At the optB86b-vdW level, Si substituting for Ga (site 7 of 7) in Ga7P4As3 (Cm) (1 in 14) (remark: doubtful: it includes the strain energy of another functional's geometry) shows a substitution energy E_sub of 1.32 eV.
At the r²SCAN level, the paramontroseite VO2 (100) surface (9.3 Å film) shows a mean nearest-neighbour distance of 1.811 Å, a film thickness measured between the outermost atomic centers of 8.812 Å and a shortest nearest-neighbor distance of 1.750 Å.
At the TASK level, a 2D form of WSTe (Pmma, no. 51) (3 layers) shows a CBM depth below vacuum of 3.46 eV.
At the GGA-PBEsol level, orthorhombic ZnGeN2 shows an enthalpy of formation of -0.30 eV atom⁻¹.
At the v2-sregTM level, the NbZr2Hf2N5 (010) surface (Imm2, no. 44) (9.0 Å film) shows a work function Φ of 2.35 eV.
At the GGA-PBEsol level, the CoU (110) surface (I213, no. 199) (8.8 Å film) shows a maximum spin magnetic moment on a single atom of 0.910 μ_B.
According to r²SCAN, Li substituting for W in WO3 (P4/nmm) (12.5% Li) has a lattice parameter a of 5.452 Å, a c-axis lattice parameter of 3.736 Å, a mean dopant-site bond length (CN = 6) of 2.191 Å and a relative variation of the volume per atom of -0.916 %.
At the PET-MAD-S 1.6+D3(BJ) (machine-learned potential) level, a silver-on-copper substitution (site 1 of 2) in Cu2RbFrTe2 (Cm, no. 8) (1 in 12) shows a substitution energy E_sub of 0.11 eV.
At the SCAN0 level, a molybdenum-on-strontium substitution in tetragonal TiSrO3 (I4/mcm, no. 140) (1 in 8) (remark: doubtful: the moment doesn't fit the electron count, so bands are partly filled on this k-mesh) shows a calculated maximum gap around the Fermi energy of 2.288 eV, a calculated electronic gap between occupied and empty levels of 0.000 eV, a net spin magnetic moment per cell of 2.75 μ_B and a maximum spin magnetic moment on a single atom of 2.551 μ_B. When undoped TiSrO3 (I4/mcm) is measured, the band gap is 3.2 eV (single crystal, 4.2 K, spectroscopic ellipsometry).
According to r²SCAN, Cd substituting for Sc in Na3ScF6 (P21/c) (1 in 4) has a lattice parameter a of 5.579 Å, a b-axis lattice constant of 5.802 Å, a c-axis lattice parameter of 9.741 Å, a mean dopant-site bond length (CN = 6) of 2.131 Å and a relative variation of the volume per atom of 1.207 %.
According to PET-OMat-S+D3(BJ) (machine-learned potential), ThSrCl6 (R-3, no. 148) has a GH of 7.13 GPa, a Hill Young's modulus EH of 18.74 GPa, an elastic stiffness constant C11 of 25.84 GPa, an elastic stiffness constant C12 of 10.98 GPa, an elastic stiffness constant C13 of 13.23 GPa and an elastic stiffness constant C33 of 23.92 GPa.
At the r2SCAN+D3(BJ)-ATM level, a nitrogen-on-selenium substitution (4-fold site) in ZnYCsSe3 (Cmcm, no. 63) (1 in 18) (remark: doubtful: the moment doesn't fit the electron count, so bands are partly filled on this k-mesh) shows a net spin magnetic moment per cell of 0.543 μ_B and a maximum spin magnetic moment on a single atom of 0.092 μ_B.
According to r²SCAN, the (110) surface of Co3Ga2Al (P4/mmm) (8.0 Å film) has a mean nearest-neighbour distance of 2.413 Å, a film thickness measured between the outermost atomic centers of 6.413 Å and a shortest nearest-neighbor distance of 2.366 Å.
According to r2SCAN+rVV10, the (001) surface of PdNi4S8 (F-43m) (9.4 Å film) has a work function Φ of 5.57 eV.
According to HSE, Ga substituting for Pb in LiPbBr3 (P21/m) (1 in 6) has a lattice parameter a of 7.377 Å, a b-axis lattice constant of 4.392 Å, a c-axis lattice parameter of 10.31 Å, a mean dopant-site bond length (CN = 6) of 2.836 Å and a relative variation of the volume per atom of -1.510 %.
At the GGA-PBEsol level, a neutral missing molybdenum atom in Rh2MoW (Pmm2, no. 25) (32-atom cell) shows a density of electronic states g(E) within roughly 0.4 eV on either side of the Fermi level of 0.832 states/eV per atom.